DFT results

PBE+D3 gives LiSrBO3 (P2_1/c, No. 14) a lattice constant a of 6.485 Å, a lattice constant b of 6.685 Å, a lattice constant c of 7.701 Å and a cell angle β of 122.78 degrees. In the lab, LiSrBO3 (P21/c) shows a = 6.476, b = 6.684 Å (diffraction, on the paper's own axes).